Calculated properties

TaVSi (P4/nmm)
functional: PET-MAD-S 1.6 (machine-learned potential)
cell volume per atom: 14 Å3/atom

Sc4AsSe4 (I4/m)
functional: GAM
cell volume per atom: 23 Å3/atom

La2CuAuIn6 (Amm2)
functional: DFT-PBEsol
cell volume per atom: 24 Å3/atom

CuGe2P3 (Imm2)
functional: DFT-PBEsol
cell volume per atom: 19 Å3/atom

NbCr6Ge6 (P6/mmm)
functional: MACE-MPA-0 (machine-learned potential)
cell volume per atom: 14 Å3/atom

Si2CGe (C2)
functional: DFT-r2SCAN
cell volume per atom: 15 Å3/atom

BiSbSSe2 (Cm)
functional: PET-OMat-S+D3(BJ) (machine-learned potential)
cell volume per atom: 27 Å3/atom

BaCuGa3 (I4mm)
functional: DFT-r2SCAN
cell volume per atom: 21 Å3/atom

Cu2GaBS4 (Ama2)
functional: PET-MAD-S 1.6 (machine-learned potential)
cell volume per atom: 16 Å3/atom

Ba2ThCu2Se5 (C2/m)
functional: DFT-PBEsol
cell volume per atom: 26 Å3/atom

La5RuSe4 (I4/m)
functional: DFT-r2SCAN
cell volume per atom: 29 Å3/atom

TiRhAs (F-43m)
functional: SevenNet-0 (machine-learned potential)
cell volume per atom: 17 Å3/atom
expt.: TiRhAs (Pnma): volume 14.88 Å³/atom (diffraction)

Y5PtAu4 (P4/mmm)
functional: MACE-MPA-0 (machine-learned potential)
cell volume per atom: 23 Å3/atom

CsYbI3 (Pnma)
functional: MACE-MPA-0 (machine-learned potential)
cell volume per atom: 47 Å3/atom

Cu2CdSiSe3Te (Cm)
functional: DFT-PBEsol
cell volume per atom: 23 Å3/atom

Li2Mg2BiAs (P-4m2)
functional: DFT-r2SCAN
cell volume per atom: 23 Å3/atom